DFT-HSE06 gives Tl4WO5 in P21 a calculated least direct gap of 2.97 eV. r2SCAN+DMFT on the frontier bands at 600 K predicts that O3-NaTiO2 in R-3m (bands: r2scan, kelvin: 600) has an instantaneous local moment along one axis by DMFT on the frontier bands of 1 μB. r2SCAN+U gives CsFe2F7 in Cmcm a net magnetic moment of 0.00 μB per atom. DFT-r2SCAN gives Na2Ca3Si3O10 in C2/c a net magnetic moment of 0.00 μB per atom. DFT-r2SCAN gives MoOsB in Pnma a density of 13.78 g/cm³, an energy above competing phases of 251 meV/atom, a cohesive energy of 6.75 eV/atom and a states at Fermi level of 0.70 per eV per atom. DFT-r2SCAN gives K2CoSiO4 in I-4 (remark: the magnetic order is undecided) a net magnetic moment of 0.00 μB per atom. r2SCAN+rVV10 gives RbScSe2 in P63/mmc a calculated band gap of 1.75 eV. DFT-r2SCAN predicts that V4CN3 in Pm-3m (spin-restricted) has a volume of 8.7 Å³ per atom. r2SCAN+DMFT on the frontier bands at 600 K, paramagnetic gives CsCoBr3 in P63/mmc (bands: r2scan, kelvin: 600) a paramagnet's gap by DMFT on the frontier bands of 2.3 eV and a paramagnet's lasting local moment along one axis by DMFT on the frontier bands of 3 μB. DFT-r2SCAN predicts that OsIr in P-6m2 (no spin) has a shear modulus of 209 GPa and a Young's modulus of 536 GPa. DFT-r2SCAN predicts that Y2HgO2Cl4 in P21 has a bulk modulus of 20 GPa. DFT-HSE06 predicts that zinc-blende CoO has a largest atomic moment of 2.46 μB, a magnetisation of 0.00 T and a lead of parallel spins over the best other order of -89 meV per magnetic atom. Experiment gives CoO (Fm-3m) an ordered moment of 3.8 μB (for Co, bulk). r2SCAN+rVV10 gives PbTa2S2 in P-6m2 a formation energy of -0.41 eV per atom. DFT-PBE gives Mn2Co4SnSb in I41/amd a density of 9.01 g/cm³, a cohesive energy of 4.30 eV/atom and a states at Fermi level of 0.26 per eV per atom. DFT-r2SCAN predicts that BaAu2F8 in I422 has a net magnetic moment of 0.00 μB per atom. DFT-r2SCAN gives the (100) surface of BaHfN2 in P4/nmm (against: water) a semilocal ionisation energy of 2.93 eV and a semilocal electron affinity of 1.23 eV. DFT-r2SCAN predicts that Pt5Cu4As in P-1 has a net magnetic moment of 0.00 μB per atom. DFT-r2SCAN gives ZrPd2Zn in Pmmn a volume of 16.1 Å³ per atom. r2SCANh predicts that Sr2InTaO6 in R-3 has a calculated band gap of 5.87 eV. Experiment gives Sr2InTaO6 (P21/c) a band gap of 3.84 eV (powder, diffuse reflectance). r2SCAN+U predicts that CaMn2O4 in I41/amd has a density of 4.09 g/cm³. Measurements on CaMn2O4 (marokite, Pbcm) find a density of 4.64 g/cm³ (single crystal). r2SCAN+rVV10 gives Cs3TlCl6 in R-3c a net magnetic moment of 0.00 μB per atom. RPBE against the same mixture predicts that Hf5Si3 in P63/mcm (compare: mixture) has an energy in RPBE above the mixture of its competing phases of 35 meV per atom. DFT-r2SCAN predicts that OsInGa2 in P-421m has a formation energy of -0.22 eV per atom. DFT-r2SCAN gives NaPt2Cu3 in P6/mmm a calculated band gap of 0.00 eV.